We ran revPBE+D3 on Ti4Ni2O in Fd-3m, cubic and found that its a-axis length is 11.119 Å. As measured, Ti4Ni2O (Fd-3m) has a = 11.328 Å (X-ray and neutron powder diffraction).
When TbN in Fm-3m is calculated with HSE06+D3 (remark: 4f levels left out), the computed electronic band gap is 0.71 eV.
When Nb3Se5Cl7 in P21/m, monoclinic is calculated with r2SCAN0, the computed direct band gap is 3.19 eV. When it is measured, the band gap is 1.49 eV (monoclinic, 300 K).
When L12 TaRh3 in Pm-3m is calculated with AM05, the a-axis length is 3.839 Å. As measured, it has a = 3.86 Å (L1_2).
When Cs2ZnSn3Se8 in P212121 is calculated with revPBE+D3, the computed electronic band gap is 1.08 eV. When it is measured, the band gap is 2.12 eV (orthorhombic).
When CuSiO3·H2O dioptase is calculated with AM05 (remark: in its own antiferromagnetic order), the net magnetic moment μ is 0.00 Bohr magnetons per atom.
When cubic SrTiO3 is calculated with rev-vdW-DF2, the atomic volume is 12.0 A^3/atom. As measured, SrTiO3 (Pm-3m) has a volume of 11.91 Å³/atom (diffraction).
When monoclinic CaSi2O5 is calculated with r²SCAN, the atomisation energy per atom is 6.32 eV/atom.
We ran HSEsol on α-Hf and found that its bulk elastic modulus is 115 GPa. In experiments on it, the bulk modulus is 109 GPa.
We ran rev-vdW-DF2 on rhombohedral PrAlO3 and found that its a-axis length is 5.368 Å and its lattice parameter c is 13.002 Å. Experimentally, PrAlO3 (R-3c) has a = 5.334, c = 12.984 Å (neutron powder diffraction).
When pyrite FeS2 in Pa-3, cubic is calculated with HSE06, the a-axis length is 5.422 Å. Experiment gives FeS2 (Pa-3) a = 5.409 Å (pyrite).
We ran vdW-DF2 on CsDyCdSe3 in Cmcm, orthorhombic and found that its formation enthalpy is -1.41 eV/atom.
When sillenite Bi12GeO20 is calculated with revTPSS, the bulk elastic modulus is 59 GPa. When it is measured, the bulk modulus is 63 GPa (powder, synchrotron X-ray diffraction under pressure).
When Li2ZnGe in F-43m is calculated with B3LYP, the computed direct band gap is 1.07 eV.
We ran LAK on tetragonal BaWO4 and found that its bulk elastic modulus is 68 GPa. When BaWO4 (I41/a) is measured, the bulk modulus is 57 GPa (scheelite, powder x-ray diffraction under pressure).
When Hg3AsS4Cl in P63mc is calculated with LDA, the a-axis length is 7.387 Å and the lattice parameter c is 8.620 Å. When it is measured, a = 7.451, c = 9.003 Å (hexagonal).